PET-OMat-S (machine-learned potential) predicts that ordered Ge0.3Si0.7 (No. 119) has a formation enthalpy of 0.01 eV/atom.
LAK predicts that NiZn (No. 166) has a formation enthalpy of -0.06 eV/atom.
PET-OMAD-S+D3(BJ) (machine-learned potential) gives AlBNP (P-6m2) a formation enthalpy of -0.43 eV/atom.
PBEsol gives Au4Ag5Sn3 (P3m1) a formation enthalpy of -0.07 eV/atom.
PBE+U predicts that K2Co2Nb4O13 (No. 12) has a formation enthalpy of -2.64 eV/atom.
PBE predicts that CaCo2O4 (No. 63) (remark: doubtful: it includes the strain energy of another functional's geometry) has a formation enthalpy of -1.43 eV/atom.
PBE+U predicts that Ca3GdRh20Sb6 (No. 160) has a formation enthalpy of -0.19 eV/atom.
r2SCAN gives Cs2YTa2O8 (No. 123) (remark: doubtful: it includes the strain energy of another functional's geometry) a formation enthalpy of -2.73 eV/atom.
PW91 gives Mg4CdHgAs4 (No. 6) (remark: doubtful: it includes the strain energy of another functional's geometry) a formation enthalpy of -0.40 eV/atom.
PBE+U gives CaCrFeO4 (Pmmn) a formation enthalpy of -2.45 eV/atom.
LDA gives Al7P4As3 (No. 160) (R3m ordered phase, 43% dissimilar pairs) (remark: doubtful: it includes the strain energy of another functional's geometry) a formation enthalpy of -0.55 eV/atom.
PBE predicts that PbTiO3 (No. 38) has a formation enthalpy of -2.32 eV/atom. In the lab, PbTiO3 (distorted CaTiO3 type, P4mm) shows a formation enthalpy of -286.5 kcal/mol, or -2.485 eV/atom (298 K).
PET-OMAD-S (machine-learned potential) gives ordered ZnS0.5Se0.5 (No. 115) a formation enthalpy of -0.74 eV/atom.
MACE-MPA-0 (machine-learned potential) gives Zn2GaAl3O8 (No. 166) a formation enthalpy of -2.56 eV/atom.
r2SCAN gives InSb (No. 71) a formation enthalpy of -0.04 eV/atom. In experiments on InSb (zincblende, F-43m), the formation enthalpy is -0.158 eV/atom (300 K).
PBEsol predicts that Ce2HfO6 (I4/mmm) has a formation enthalpy of -3.53 eV/atom.
PBE predicts that Mg7Al (No. 187) (remark: doubtful: it includes the strain energy of another functional's geometry) has a formation enthalpy of 0.02 eV/atom.
MACE-MPA-0 (machine-learned potential) predicts that MgCd5S3Se3 (Pm) has a formation enthalpy of -0.74 eV/atom.
MACE-MPA-0 (machine-learned potential) predicts that Li2GeO3 (Cmc21) has a formation enthalpy of -2.11 eV/atom.
MACE-MPA-0 (machine-learned potential) gives CuCd2GaSe4 (Cm) a formation enthalpy of -0.51 eV/atom.
PET-OMAD-S (machine-learned potential) predicts that Au2As2S3TeSe2 (Cm) has a formation enthalpy of 0.05 eV/atom.
PW91 predicts that ZrVTi2Si4 (Pmm2) (remark: doubtful: it includes the strain energy of another functional's geometry) has a formation enthalpy of -0.43 eV/atom.
LDA gives VMn3O8 (Pmmm) (remark: doubtful: it includes the strain energy of another functional's geometry) a formation enthalpy of -2.33 eV/atom.
r2SCAN gives ordered Sn0.5Si0.5Se2 (No. 82) a formation enthalpy of -0.46 eV/atom.
PBE+U predicts that EuAu3Al7 (No. 167) has a formation enthalpy of -0.47 eV/atom.
r2SCAN gives InAl3P2Sb2 (R3m) a formation enthalpy of -0.38 eV/atom.
PBE+U predicts that Eu6Os7Ga16 (No. 225) has a formation enthalpy of -0.20 eV/atom.
PET-MAD-S 1.6 (machine-learned potential) gives SrAu4CTe (No. 160) a formation enthalpy of 0.22 eV/atom.
PBEsol gives HgCdSnSe2S2 (No. 5) a formation enthalpy of -0.36 eV/atom.
rev-vdW-DF2 gives TiMoSeTe3 (No. 156) a formation enthalpy of -0.48 eV/atom.
PBEsol predicts that NaMgF3 (Pnma) has a formation enthalpy of -3.23 eV/atom. In the lab, it shows a formation enthalpy of -1702 kJ/mol (powder, 298 K, precipitation calorimetry).
rev-vdW-DF2 predicts that SnO (No. 36) has a formation enthalpy of -1.33 eV/atom. In experiments on SnO (P4/nmm), the formation enthalpy is -285.8 kJ/mol (298 K, Barin thermochemical tables).